Computed values

HfTiN2O (I4mm, No. 107) by HSE06 → average volume per atom 15.6 Å³ per atom
HfGa2 (Cmcm, No. 63) by PBEsol → average volume per atom 17.4 Å³ per atom; vs experiment: HfGa2 (I41/amd): volume 17.36 Å³/atom (diffraction)
Ba2LaNbO6 (R-3) by WC → average volume per atom 16.0 Å³ per atom; vs experiment: Ba2LaNbO6 (C2/m): volume 15.61 Å³/atom (300 K, diffraction)
ZrNb3C4 (I4/mmm, No. 139) by HSE06 → average volume per atom 11.4 Å³ per atom
ordered SrSe0.5Te0.5 (P4/mmm, No. 123) by PET-OMat-S (machine-learned potential) → average volume per atom 34.8 Å³ per atom
Fe5Rh (C2/m, No. 12) by HSE06 → average volume per atom 12.8 Å³ per atom
In3BN2P2 (P-4m2) by MACE-MPA-0 (machine-learned potential) → average volume per atom 17.0 Å³ per atom
TlAsF6 (R-3m, No. 166) by PET-MAD-S 1.6 (machine-learned potential) → average volume per atom 15.7 Å³ per atom
ZrS2 (R-3m, No. 166) by rVV10 → average volume per atom 23.3 Å³ per atom
Rb2OsO2F4 (C2/m, No. 12) by r2SCAN+D3(BJ)-ATM → average volume per atom 16.1 Å³ per atom
Sr6PbO8 (Fm-3m, No. 225) by r2SCAN → average volume per atom 17.7 Å³ per atom
BiRhCl6 (C2, No. 5) by HSE06+D3(BJ) → average volume per atom 25.9 Å³ per atom
CaZrP2O8 (C2/m) by rMS-RPBEl → average volume per atom 14.0 Å³ per atom
Rb2ZnGeS4 (I-42m, No. 121) by PET-OMAD-S (machine-learned potential) → average volume per atom 24.3 Å³ per atom
NiAs-type ScTe (P63/mmc), +1.5% uniaxial strain along [11-20] by r2SCAN+SOC → average volume per atom 25.8 Å³ per atom
V4Mo (R-3m, No. 166), pressurized to 4 GPa by PET-OMAD-S (machine-learned potential) → average volume per atom 13.1 Å³ per atom
Ca2NiAuN (P4/mmm, No. 123) by SevenNet-l3i5 (machine-learned potential) → average volume per atom 18.8 Å³ per atom
InGa2AlSb4 (I-4, No. 82) by HSE06 → average volume per atom 30.5 Å³ per atom
La2HfZrO7 (Cm, No. 8) by r2SCAN+D3(BJ)-ATM → average volume per atom 18.0 Å³ per atom
SrAg2Se2 (R-3m, No. 166) by SevenNet-0 (machine-learned potential) → average volume per atom 25.1 Å³ per atom
Nb2VB4 (Immm, No. 71) by PBEsol → average volume per atom 9.7 Å³ per atom
Na2CdSiSe4 (I-4, No. 82) by r2SCAN+D3(BJ) → average volume per atom 27.0 Å³ per atom
ilmenite-type ZnGeO3 (R-3, No. 148) by PBEsol → average volume per atom 9.9 Å³ per atom
Cu3Au-type Pt3Pb by LDA → average volume per atom 16.4 Å³ per atom; vs experiment: volume 16.71 Å³/atom (diffraction)
Ga4AlPAs4 (R3m, No. 160) by r2SCAN → average volume per atom 22.3 Å³ per atom
rock-salt MgSe (Fm-3m) by HSEsol → average volume per atom 20.0 Å³ per atom
TaVCu6Zn4 (I4/mmm), at 5 GPa by HSE06 → average volume per atom 12.8 Å³ per atom
Sr2ZnTe2F2 (P-4m2, No. 115), (100)-plane biaxial strain: +2.4% by SevenNet-0+D3(BJ) (machine-learned potential) → average volume per atom 24.4 Å³ per atom
InAl3P3Bi (P3m1), at 4.5 GPa by r2SCAN+D3(BJ) → average volume per atom 22.7 Å³ per atom
Rb2Ra2S3 (C2/m, No. 12) by r2SCAN → average volume per atom 43.6 Å³ per atom
TaP (I4_1md, No. 109) by r2SCAN → average volume per atom 15.7 Å³ per atom
CaCdAsH (P6_3mc, No. 186) by GAM → average volume per atom 21.9 Å³ per atom